Calculated properties

rev-vdW-DF2 gives a (11-20) film of Zr3O (thickness ≈ 11 Å, Hf substituted for the outermost Zr) a density of states within about 0.2 eV of the Fermi energy of 0.808 states/eV per atom.
DFT-PBEsol gives the (10-10) face of La2CrAl3 (P63/mmc, no. 194) (film 14.8 angstroms in thickness) a density of states within about 0.2 eV of the Fermi energy of 0.768 states/eV per atom, a spin polarization near the Fermi level of -11.34 % and a maximum atom-resolved spin moment of 3.012 μ_B.
DFT-r2SCAN gives a (110) film of Sc2CuS (about 10 Å thick (on the ordered crystal's own axes), with Y for the outermost Sc) a density of states within about 0.2 eV of the Fermi energy of 0.703 states/eV per atom.
DFT-r2SCAN gives the (010) surface of Ta2Au (Fmmm) (10.6 Å film) a density of states within about 0.2 eV of the Fermi energy of 0.800 states/eV per atom.
DFT-PBEsol predicts that a (110) film of Ba3Ca (about 14 Å thick, with Eu for the outermost Ba) has a density of states within about 0.2 eV of the Fermi energy of 1.330 states/eV per atom, a spin polarization near the Fermi level of 18.90 % and a maximum atom-resolved spin moment of 7.213 μ_B.
DFT (LDA) gives tolbachite (copper(II) chloride) a density of states within about 0.2 eV of the Fermi energy of 0.975 states/eV per atom, an average electron speed at the Fermi level of 2.143 10⁵ m/s and a maximum atom-resolved spin moment of 0.000 μ_B. Measurements on it find an ordered moment of 0.5 μB (for Cu, at 2 K, by neutron diffraction, on a powder).
DFT-r2SCAN predicts that the (10-10) surface of Mg4Au3As (R-3m) (6.7 Å film) (remark: doubtful) has a density of states within about 0.2 eV of the Fermi energy of 0.259 states/eV per atom.
DFT-HSE06 predicts that SrMg2Sn2 (P4/nmm) has a density of states within about 0.2 eV of the Fermi energy of 0.140 states/eV per atom.
DFT-r2SCAN gives TmS (Fm-3m) (remark: doubtful: the average over energy may be far from the value at the Fermi level itself, and can even change the other way) a density of states within about 0.2 eV of the Fermi energy of 2.693 states/eV per atom.
DFT-HSE06 gives the (11-20) face of Mo3Ru5 (P-6m2, no. 187) (film 5.5 angstroms in thickness) a density of states within about 0.2 eV of the Fermi energy of 0.704 states/eV per atom.
DFT-r2SCAN gives the (11-20) face of Mg2YCu2Ge2 (R-3m, no. 166) (film 6.3 angstroms in thickness) (remark: doubtful: the cells may differ in a second way, such as a distortion that only some of them made, so their differences needn't come from the stated change) a density of states within about 0.2 eV of the Fermi energy of 0.437 states/eV per atom.
DFT-PBEsol predicts that Co3PtCu3 (R3m, no. 160) has a density of states within about 0.2 eV of the Fermi energy of 0.985 states/eV per atom, a spin polarization near the Fermi level of -66.81 % and a maximum atom-resolved spin moment of 1.715 μ_B.